Simulation summary

crystal, symmetry, system, theory, remark, result, measured
aluminum antimonide (AlSb), "F-43m, No. 216", ε_biax = +1% in the (001) plane, SCAN, doubtful: the result may have an error that comes from the set-up or the analysis, electron effective mass 0.33 m_e, unstrained AlSb (F-43m): electron mass 0.3 m_e (approximate)
gallium aluminum phosphide (Ga5AlP6), "Cm, No. 8", uniaxial strain ∥ [010]: -3%, GGA-PBE, -, cell parameter a 12.95 Å; unit-cell edge length b 3.777 Å; lattice parameter c 11.14 Å; ρ_calc 3.792 g/cm3; mean NN distance 2.360 Å; shortest P nearest-neighbour distance 2.358 Å, -
niobium tungsten sulfide (NbW3S8), "P-6m2, No. 187", ε_biax = -2.4% in the (0001) plane, PBE+D3(BJ), -, strain energy 19.46 meV/atom; average in-plane stress (tensile positive) -7.510 GPa, -
Ga2AlAsSb2, "I-4m2, No. 119", -, GGA-PBE, "doubtful: the k-mesh, or the interpolation on it, may be too coarse", DOS within ~0.2 eV of EF 0.360 states/eV per atom, -
HfTaNbN3, I4mm, -, GGA-PBE, doubtful, out-of-plane (c-axis) ρλ product 20.64 10⁻¹⁶ Ω m², -
niobium tungsten molybdenum selenide (NbW2MoSe8), "Imm2, No. 44", under 3 GPa, PBE+D3(BJ), -, longest Nb bond length in the first coordination shell 2.554 Å; relative volume change -4.769 %, -
Pd3Ni3GeSi2, Pm, "+3% uniaxial strain along [100], other dimensions held", GGA-PBEsol, -, "DOS within ~0.2 eV of EF 0.255 states/eV per atom; strain energy 8.919 meV/atom; uniaxial stress (+ tensile, − compressive) 7.157 GPa", -
TiSn2S5Se, P3m1, "+2.25% uniaxial strain along [0001], other dimensions held", MACE-MPA-0+D3(BJ) (machine-learned potential), -, "strain energy 1.140 meV/atom; uniaxial stress (+ tensile, − compressive) 0.728 GPa", -
titanium platinum nickel silicide (TiPtNi2Si4), "Pm, No. 6", "(001)-plane biaxial strain: +1.6%, cell clamped out of plane", GGA-PBE, -, DOS within ~0.2 eV of EF 0.360 states/eV per atom; strain energy 6.611 meV/atom; average in-plane stress (tensile positive) 4.525 GPa, -
InGa3B4O12, "R32, No. 155", ε_biax = -2.4% in the (0001) plane, SCAN, -, calculated direct band gap 3.364 eV, -
BaCd2P2, P-3m1, +1.6% biaxial strain in the (0001) plane, GGA-PBE, -, cell parameter a 4.522 Å; lattice parameter c 7.523 Å; ρ_calc 5.286 g/cm3; mean NN distance 2.836 Å; shortest Ba nearest-neighbour distance 3.283 Å; longest Ba bond length in the first coordination shell 3.283 Å, "unstrained BaCd2P2 (P-3m1): a = 4.402 Å (powder, Guinier X-ray diffraction)"
ZrTiSiGe, "Pmm2, No. 25", uniaxial strain ∥ [100]: -1.5%, GGA-PBEsol, -, cell parameter a 3.711 Å; unit-cell edge length b 3.850 Å; lattice parameter c 4.594 Å; ρ_calc 6.066 g/cm3; mean NN distance 2.674 Å; shortest Ge nearest-neighbour distance 2.674 Å, -
NiCd4 intermetallic, "I4/mmm, No. 139", -, PET-OMat-S (machine-learned potential), without LO-TO splitting, ω_max(Γ) 189 1/cm, -
Li4H4SeSO10, "P1, No. 1", uniaxial strain ∥ [100]: -1%, PBEsol+D3(BJ), -, calculated direct band gap 4.263 eV, -
GaAl2B2N5, "R3m, No. 160", in the InAl2B2N5 lattice, GGA-PBEsol, -, harmonic mean of the directional hole effective masses 0.637 m_e, -
Na2Ti2Sb2O, "I4/mmm, No. 139", ε_biax = +1.2% in the (110) plane, GGA-PBE, -, lattice strain Δd/d0 of the (110) planes -0.938 %, -
ZrMoSiN, "R3m, No. 160", -, r²SCAN, -, atomic volume 14.3 Å³ per atom, -
scandium gallium aluminum oxide (ScGaAl2O6), "R3, No. 146", -, SevenNet-0 (machine-learned potential), -, lowest Γ-point phonon frequency excluding acoustic modes (imaginary reported as negative) 195.7 1/cm, -
CaPb3, Pm-3m, on the lattice of LaPb3, MACE-MPA-0 (machine-learned potential), -, longitudinal sound velocity vl (polycrystalline) 2.460 km s⁻¹; polycrystalline transverse sound velocity 1.277 km s⁻¹; Debye characteristic temperature from elastic data 136.2 K, -
Sc2Ge2Te5, "P-3m1, No. 164", uniaxial strain ∥ [1-100]: +3%, PBEsol0, doubtful: it includes the strain energy of another functional's geometry, strain energy 9.266 meV/atom, -
Mg2Gd3Tl2 intermetallic, "P6_3/mmc, No. 194", -, PBE+U, -, largest local magnetic moment (spin contribution) 7.040 μB, -
tungsten molybdenum sulfide (WMoS4), "R3m, No. 160", -, r²SCAN, doubtful, electron effective mass 0.58 m_e, -
strontium zirconium ruthenium oxide (Sr2ZrRuO6), "I4/m, No. 87", "uniaxially strained by +3.6% along [100], zero transverse strain", AM05, -, net spin moment 0.20 Bohr magnetons per atom, -
FeCoPtNi intermetallic, "Pmmm, No. 47", -, EAM (force field), -, atomic volume 11.7 Å³ per atom, -
FeBF5, "P4/n, No. 85", -, PBE+U, -, atomic volume 12.4 Å³ per atom, -
lanthanum lutetium aluminum oxide (La2LuAlO6), "R-3, No. 148", -, DFT-LDA, without LO-TO splitting, ω_max(Γ) 720 1/cm, -
PbCdS2, R3m, -, r²SCAN, -, electron effective mass 0.73 m_e, -
BaAlAsO3F2, "P-62c, No. 190", -, GGA-PBEsol, -, harmonic mean of the directional hole effective masses 5.438 m_e, -
VAsO5, "Pmn2_1, No. 31", ε_biax = -1.5% in the (001) plane, PET-OMat-S+D3(BJ) (machine-learned potential), -, atomic volume 13.0 Å³ per atom, "unstrained VAsO5 (P21/c): volume 11.92 Å³/atom (298 K, diffraction)"
lithium tantalum niobium oxide (Li2TaNbO6), "R-3, No. 148", under 4 GPa, GGA-PBE, -, electron effective mass 0.65 m_e, -
tungsten molybdenum nitride (WMoN2), "P6_3/mmc, No. 194", ε_biax = -1.6% in the (0001) plane, GGA-PBEsol, -, cell parameter a 2.786 Å; lattice parameter c 11.53 Å; ρ_calc 13.19 g/cm3; mean NN distance 2.147 Å; shortest W nearest-neighbour distance 2.186 Å; longest W bond length in the first coordination shell 2.186 Å, -
ZrSiS, "P4/nmm, No. 129", -, GGA-PBEsol, -, atomic volume 16.6 Å³ per atom, volume 16.86 Å³/atom (diffraction)